crystal	space group	system	measured	theory	remark	result
tetragonal GeIn2Te4	I-4m2	at 2 GPa	-	DFT (PBEsol)	-	electronic DOS in a window of about ±0.2 eV centered on the Fermi energy 0.513 states/eV per atom
tetragonal Bi2O2Se (bismuth oxyselenide)	I4/mmm	-	formation enthalpy = -437.7 kJ/mol (298 K, temperature dependence of measured decomposition pressure)	PW91	doubtful: it includes the strain energy of another functional's geometry	formation energy from the elements -0.97 eV atom⁻¹